Calculated properties

LDA predicts that GeSi₂Sn in P3m1 (ε_[112̄0] = +2.25%, uniaxial) has an atomic volume of 23.8 A^3/atom. RPBE gives TaNbC in P3m1 an atomic volume of 14.3 A^3/atom. r²SCAN+rVV10 predicts that dipotassium telluride in P6₃/mmc has an atomic volume of 36.8 A^3/atom. Measurements on K2Te (Fm-3m) find a volume of 45.15 Å³/atom (diffraction). PET-OMat-S (machine-learned potential) predicts that Co₂CrSi Heusler alloy has an atomic volume of 11.2 A^3/atom. PET-OMat-S+D3(BJ) (machine-learned potential) gives dimagnesium silicate in P3̄m1 (biaxial ε_∥ = -3%, (101̄0) plane) an atomic volume of 10.1 A^3/atom. Experimentally, unstrained Mg2SiO4 (Pnma) has a volume of 10.34 Å³/atom (diffraction). PBEsol gives PbSi5N8 in I-4 an atomic volume of 10.7 A^3/atom. r2SCAN gives O₆PbPt₂Sr in P6̄m2 an atomic volume of 14.2 A^3/atom. LDA gives N₂TiZr in R3̄m an atomic volume of 10.3 A^3/atom. PBE+D3(BJ) gives BGaP₂ in P3m1 (biaxial ε_∥ = -0.8%, (0001) plane) an atomic volume of 15.6 A^3/atom. PBEsol gives AgIn₂Sn₂ in I4/mmm (ε_[110] = +2%, uniaxial) an atomic volume of 24.1 A^3/atom. PET-OMat-S (machine-learned potential) gives pyrite-type nickel diarsenide in Pa3̄ an atomic volume of 16.2 A^3/atom. When it is measured, the volume is 16.01 Å³/atom (diffraction). PBE gives NbP₂Ta in Imm2 (ε_[100] = -1%, uniaxial) an atomic volume of 15.9 A^3/atom. PET-OMAD-S (machine-learned potential) predicts that CNNbW in Pmma (biaxial ε_∥ = -3%, (001) plane) has an atomic volume of 10.0 A^3/atom. PBE predicts that PtRuNi2Si4 in Pm (+0.8% biaxial strain in the (001) plane) has an atomic volume of 13.6 A^3/atom. r2SCAN predicts that FeCr2O4 in Fd-3m has an atomic volume of 10.4 A^3/atom. As measured, it has a volume of 10.50 Å³/atom (diffraction). PET-MAD-S 1.6 (machine-learned potential) predicts that Zr2Nb3N5 in R-3m has an atomic volume of 11.4 A^3/atom. SevenNet-l3i5 (machine-learned potential) predicts that ThCr2Si2-type As₂BaPd₂ (initially I4/mmm) has an atomic volume of 21.9 A^3/atom. PBEsol predicts that LaNi₃ in R3̄m (pressure: 12 GPa) has an atomic volume of 13.5 A^3/atom. Experimentally, LaNi3 (R-3m) at ambient pressure has a volume of 15.56 Å³/atom (diffraction). SevenNet-l3i5 (machine-learned potential) gives Co₃Cu₂Ni₃ in P4mm an atomic volume of 11.1 A^3/atom. PBE predicts that GaLuN₃Y in Imm2 (pressure: 3 GPa) has an atomic volume of 12.6 A^3/atom. rev-vdW-DF2 predicts that C₃GeSi₃Sn in P3m1 (pressure: 4.5 GPa) has an atomic volume of 13.6 A^3/atom. PBEsol gives carbon bisulfide in Ima2 an atomic volume of 19.0 A^3/atom. PBEsol gives Al2AsSb in R3m (-2% uniaxial strain along [11-20]) an atomic volume of 25.8 A^3/atom. PBEsol predicts that FeSi-type cobalt monosilicide (biaxial ε_∥ = -1%, (001) plane) has an atomic volume of 10.4 A^3/atom.